BiPbO2Cl [Cmcm, no. 63], (110)-oriented surface, 10.2 Å thick film by DFT-LDA => calculated smallest direct gap 2.053 eV [lab value: BiPbO2Cl (Cmcm): optical gap = 2.45 eV (at an unstated temperature, by diffuse reflectance, on a powder)]
TiWSiGe3 [C2, no. 5], neutral Ge-site vacancy (VGe) (next to 7 Ge, 2 Si, 2 Ti and 3 W), 36-atom supercell by HISS => density of states within about 0.4 eV of the Fermi level 0.265 states/eV per atom
Pt8ZrSn7 [Pmm2], middle pair by r2SCAN meta-GGA => density of states within about 0.4 eV of the Fermi level 0.356 states/eV per atom, interaction energy of the pair (negative for attraction) 0.009 eV
NiCuAl [I4mm] by MACE-MPA-0 (machine-learned potential) => formation energy -0.36 eV/atom
Ni3Sn-type InNi3, Cd-for-In substitution (CdIn), 1 out of 6 by DFT (PBEsol) => substitution energy 0.81 eV
KB2SbO6 [R-3, no. 148], Ti-for-Sb substitution (TiSb), 1 out of 4 by rMS-RPBEl (remark: doubtful: it includes the strain energy of another functional's geometry) => substitution energy -2.88 eV
AlCuIrZr [F-43m, no. 216], neutral Zr-site vacancy (VZr), vs. pure elements, 32 atoms/cell by BEEF-vdW (remark: doubtful: it includes the strain energy of another functional's geometry) => formation energy 0.94 eV
TaP [I4_1md, no. 109], B-for-P substitution (BP), 1 out of 18 by r2SCAN meta-GGA => lattice constant a 3.315 Å, lattice constant c 11.34 Å, mean distance from the doped site to its 6 nearest neighbours 2.438 Å, change in volume per atom -1.068 %
AlNiPdHf [P-6m2, no. 187], (11-20)-oriented surface, 8.3 Å thick film by DFT-LDA (remark: doubtful: it includes the strain energy of another functional's geometry) => surface energy 2.34 J/m2
V8Cr [I4/mmm], (101) surface, 5.6 Å film by HISS (remark: doubtful: it includes the strain energy of another functional's geometry) => surface energy 2.84 J/m2
MnMg26Se27 [F-43m, no. 216] by DFT (PBEsol) => largest spin moment on one atom 4.258 μB
RuLaBa2O6 [P-1, no. 2], Y-for-Ba substitution (YBa), 1 out of 6 by HISS (remark: not the ground state; doubtful) => calculated widest gap near the Fermi level 1.556 eV
CaBa2SeO6 [Fm-3m, no. 225] by HSE06 hybrid DFT => formation energy -2.20 eV/atom
Sc6Se2Te3S [C2, no. 5] by PET-OMAD-S (machine-learned potential) => volume 21.6 Å³/atom
D019 Ir3W, Rh-for-W substitution (RhW), 1 out of 6 by DFT (PBEsol) => density of states within about 0.4 eV of the Fermi level 0.709 states/eV per atom
AlGa4PSb4 [R3m, no. 160] by r2SCAN meta-GGA => lattice constant a 4.257 Å, lattice constant c 52.01 Å, density 5.029 g/cm³, mean distance to the nearest neighbour 2.566 Å, shortest distance between two atoms 2.369 Å
ZrMgSb2 [P-3m1, no. 164], (10-10)-oriented surface, 7.1 Å thick film by MS-B86bl (remark: doubtful: it includes the strain energy of another functional's geometry) => surface energy 0.77 J/m2
Mg2SrBaSi2 [P4mm, no. 99], neutral Sr-on-Mg antisite (SrMg), 24-atom supercell by DFT (PBEsol) => density of states within about 0.4 eV of the Fermi level 0.191 states/eV per atom
NpSi2 [C2/c, no. 15], neutral Si-site vacancy (VSi), 24-atom supercell by DFT (PBEsol) => density of states within about 0.4 eV of the Fermi level 2.003 states/eV per atom, net spin moment of the cell 0.045 μB, largest spin moment on one atom 3.269 μB
Na4In3RhSe8 [R-3m] by PET-OMat-S (machine-learned potential) => shear modulus (Hill average) 22.03 GPa, Young's modulus (Hill average) 55.89 GPa, elastic constant C11 85.34 GPa, elastic constant C12 30.21 GPa, elastic constant C13 22.00 GPa, elastic constant C33 54.54 GPa
Pt2RhGe4 [C2/m, no. 12] by DFT (PBEsol) => formation energy -0.47 eV/atom
InNi2U2 [P4/mbm, no. 127] by r2SCAN meta-GGA (remark: doubtful: the average over energy may be far from the value at the Fermi level itself, and can even change the other way) => spin polarisation near the Fermi level 46.30 %
AlCo2Ge2, (0001)-cut slab, ca. 9 Å thick, in the ordered crystal's own setting, outermost Ge sites occupied by Sn by r2SCAN meta-GGA => density of states within about 0.2 eV of the Fermi level 0.640 states/eV per atom
BiRhSr [P2_1/m, no. 11] by HSEsol (remark: doubtful) => calculated band gap 0.22 eV